When Ti8Si5Ge3 in C2/m (-1% biaxial strain in the (100) plane) is calculated with PBE, the lattice parameter a is 8.898 Å, the lattice constant b is 7.255 Å, the unit cell dimension c is 8.338 Å, the ρ_calc is 5.068 g/cm^3, the average distance from each atom to its closest neighbor is 2.610 Å and the shortest bond length from Ti to its first coordination sphere is 2.584 Å.
When TaNbAsP in Imm2, No. 44 (ε = +2% along [100], all other strain components zero) is calculated with PBE, the calculated bandgap energy is 0.00 eV.
When CdZn3O4 in Cm (on the lattice of MgZn3O4) is calculated with HSE06@PBE, the calculated minimum direct band gap is 2.084 eV. Measurements on CdZn3O4 (alloy, P63mc) find a band gap of 2.46 eV (film, near-band-edge luminescence).
When VNbC2 (vanadium niobium carbide) in P-6m2, No. 187 is calculated with PBE, the near-Fermi-level density of states (DOS, window half-width ≈ 0.2 eV) is 0.284 states/eV per atom.
We ran PBE on Bi4GaAlSb6 (bismuth gallium aluminum antimonide) in Pm, No. 6 and found that its formation energy per atom is 0.05 eV per atom.
When Ca2TiVO6 (calcium titanium vanadium oxide) in P4/mmm, No. 123 is calculated with WC, the spin polarization near the Fermi level is 43.53 %.
When InGa2AlO6 (indium gallium aluminum oxide) in Cm, No. 8 (at p = 12 GPa) is calculated with PW91, the electron effective mass m* is 0.25 mₑ.
When In2AlAsSb2 in P3m1, No. 156 is calculated with SevenNet-l3i5+D3(BJ) (machine-learned potential), the lowest Γ-point phonon frequency excluding acoustic modes (imaginary reported as negative) is 27.35 cm⁻¹.